DFT results

- ferroelectric LiNbO3 (space group R3c), (11-20) surface, 10.3 Å film: HSE06@PBE calculated direct band gap 5.057 eV; vs observed: bulk LiNbO3 (R3c): smallest direct gap 4.12 eV (optical absorption)
- ordered Mg₀.₅Cd₀.₅Se (space group P3m1, no. 156), (112̄0) surface plane, 8.6 Å film: HSE06@PBE calculated direct band gap 2.853 eV
- ClLiNY (space group R3m, no. 160), (112̄0) surface plane, 7.0 Å film: DFT (PBEsol) calculated direct band gap 2.038 eV
- ordered Zr₀.₅Ti₀.₅O₂ (space group P2₁2₁2, no. 18): PBE+D2 calculated direct band gap 2.707 eV; vs observed: Zr0.5Ti0.5O2 (alloy, Pbcn): band gap 3.65 eV (diffuse reflectance at room temperature)
- BiSbTe3 (space group P21/m), sheet, 2 layers: HSE06@PBE calculated direct band gap 0.744 eV
- NiAs-type magnesium telluride (space group P6₃/mmc, no. 194), (101̄0) surface plane, 18.1 Å film: hybrid DFT (HSE06) calculated direct band gap 2.081 eV; vs observed: bulk MgTe (F-43m): band gap 3.5 eV (quoted in the Experimental column of Table 1)
- ordered Sc₀.₇₅In₀.₂₅N (space group R3̄m, no. 166): PBE0 calculated direct band gap 3.555 eV
- ZrSSe (space group P3m1), sheet, 5 layers: PBE+D3(BJ) calculated direct band gap 1.152 eV
- GeHfTe₄ (space group Cmc2₁, no. 36), (1 1 0) surface plane, 11.5 Å film: DFT (LDA) calculated direct band gap 0.585 eV
- AlGa₂P₃ (space group P3m1, no. 156), (112̄0) surface plane, 7.8 Å film: HSE06@PBE calculated direct band gap 2.338 eV
- Ba2YNbO6 (space group Fm-3m): HSE06@PBE calculated direct band gap 4.910 eV; vs observed: band gap 3.8 eV (powder, diffuse reflectance)
- S₂Se₂SnZr (space group P2/m, no. 10), 2D sheet, 2 layers: r2SCAN+rVV10 (remark: doubtful: the gap is so narrow that the bands may be crossed or inverted) calculated direct band gap 0.830 eV
- BiSSbTe₂ (space group R3m, no. 160): LDA+SOC calculated direct band gap 0.253 eV
- YTaO4 (space group I-4m2), (100) surface, 8.0 Å film: DFT (PBE) calculated direct band gap 3.949 eV; vs observed: bulk YTaO4 (C2/c): band gap 5.0 eV (transmittance)
- Al₆AsP₃Sb₂ (space group C2, no. 5), (1 0 0) surface plane, 12.3 Å film: HSE06@PBE calculated direct band gap 1.518 eV
- Ag3PS4 (space group Pmn21), (100) surface, 11.3 Å film: LAK calculated direct band gap 2.399 eV; vs observed: bulk Ag3PS4 (Pmn21): band gap 2.43 eV (powder, diffuse reflectance)